| formula | space group | theory | remark | result | experimental value |
|---|---|---|---|---|---|
| Sc4C2PS | P-6m2 | DFT-r2SCAN | - | average net Bader charge per Sc atom 1.74 e; average net Bader charge per C atom -2.14 e; average net Bader charge per P atom -1.33 e; average net Bader charge per S atom -1.38 e | - |
| Ti4FeCoS8 | P-1 | DFT-HSE06 | - | theoretical band gap Eg 0.27 eV | - |
| Cu2Zr | P6/mmm | DFT-r2SCAN | metallic, and in good metals electrons carry most of the heat | bulk/shear modulus ratio 2.45; longitudinal sound velocity 5.04 km/s; transverse sound velocity 2.59 km/s; Debye-averaged speed of sound 2.90 km/s; ΘD 350 K; lower limit of lattice thermal conductivity 0.93 W/m-K | - |
| SrLuCuS3 | Cmcm | DFT-r2SCAN | - | per-atom electron population of the occupied Lu(5d) states 2.0; per-atom electron population of the occupied Lu(4f) states 14; occupied Lu 4f band center relative to the valence band maximum -4.54 eV; per-atom electron population of the occupied Cu(3d) states 9.7; occupied Cu 3d band center relative to the valence band maximum -1.96 eV; per-atom electron population of the occupied S(3p) states 5.0 | - |
| TlKSe | P21/m | DFT-HSE06 | - | theoretical band gap Eg 2.00 eV | - |
| CaNiPdAs2 | I-4m2 | DFT-r2SCAN | - | lightness (L*) 73; a* 1; b* (CIELAB color) -1; chroma C* 1 | - |
| MnCuNa2I6 | R3 | r²SCAN+U+rVV10 | - | N(EF) 0.54 per eV per atom | - |
| Mg5Ag6 | Immm | DFT-r2SCAN | - | worst-axis resistivity scaling figure of merit ρ0 × λ 13.2 ×10⁻¹⁶ Ω m² | - |
| IrCoW2 | P4/mmm | DFT-r2SCAN | - | electronic density of states N(EF) with SO coupling 0.44 per eV per atom; spin-orbit-corrected cohesive energy E_coh 6.60 eV/atom | - |
| Mo2P3O12 | P-1 | r²SCAN+U | - | electron DOS effective mass 15 m0; 300 K effective density of conduction-band states NC 1.5e+21 per cm³; CB1–CB2 separation within the CBM spin channel 0.01 eV; mh* 48 m0; mh* (DOS) 23 m0; effective density of states at the valence band edge at room temperature 2.8e+21 per cm³ | - |
| PbBa3F8 | I4/mmm | DFT-r2SCAN | - | average net Bader charge per Ba atom 1.72 e; average net Bader charge per Pb atom 1.62 e; average net Bader charge per F atom -0.85 e | - |
| orthorhombic ZnSb | Pbca | DFT-r2SCAN | - | mean atomic volume 24.4 Å3/atom | volume = 24.41 Å³/atom (diffraction) |
| NaCdMnCl5 | C2/c | r²SCAN+U+rVV10 | - | formation energy from the elements -1.58 eV/atom | - |
| AlCoF5 | C2/m | r²SCAN+U | - | average net Bader charge per Co atom 1.60 e; average net Bader charge per Al atom 2.65 e; average net Bader charge per F atom -0.85 e | - |
| Zn2Zr2Hf | P4/mbm | DFT-r2SCAN | - | hyperbolic bandwidth 0.00 eV; mean imaginary dielectric constant ε₂ due to interband transitions at wavelengths of 800 to 2500 nm 31 | - |
| GaCu2Ca8 | Cm | DFT-r2SCAN | - | formation energy from the elements -0.06 eV/atom | - |
| CaNaF3 | Pnma | DFT-r2SCAN | - | energy offset between the first and second valence bands 0.00 eV | - |
| Na2Cr2NpS6 | C2/m | DFT-r2SCAN | - | stiffness coefficient c11 110 GPa; stiffness coefficient c12 34.7 GPa; stiffness coefficient c13 16.8 GPa; stiffness coefficient c22 109 GPa; stiffness coefficient c23 23.4 GPa; stiffness coefficient c33 59.5 GPa | - |
| Mo2Zr2C3 | C2/m | DFT-r2SCAN | - | Fermi-level DOS projected onto Zr 4d orbitals (per eV per Zr atom) 0.39; Fermi-level DOS projected onto Mo 4d orbitals (per eV per Mo atom) 0.84; Fermi-level DOS projected onto C 2p orbitals (per eV per C atom) 0.14 | - |
| rhombohedral perovskite NiLaO3 | - | r²SCAN+U | - | intraband plasma frequency 2.53 eV; root-mean-square Fermi velocity 4.57 ×10⁵ m/s; ρλ 38.5 ×10⁻¹⁶ Ω m²; lowest plasma frequency ωp 2.52 eV; ωp,max 2.54 eV; product of resistivity and electron mean free path along the most favourable axis 38.5 ×10⁻¹⁶ Ω m² | - |
| GaLaSe2 | C2 | r²SCAN+rVV10 | - | stiffness coefficient c11 126 GPa; stiffness coefficient c12 19.7 GPa; stiffness coefficient c13 35.3 GPa; stiffness coefficient c22 133 GPa; stiffness coefficient c23 37.3 GPa; stiffness coefficient c33 138 GPa | - |
| CdPSe2S | C2/m | r²SCAN+rVV10 | - | mh* (DOS) 1.9 m0; effective density of states at the valence band edge at room temperature 6.7e+19 per cm³; energy offset between the first and second valence bands 0.23 eV | - |
| GaCuPtCo | F-43m | DFT-r2SCAN | - | formation energy from the elements -0.28 eV/atom | - |
| La8Co2C | C2/m | DFT-r2SCAN | - | formation energy from the elements -0.02 eV/atom | - |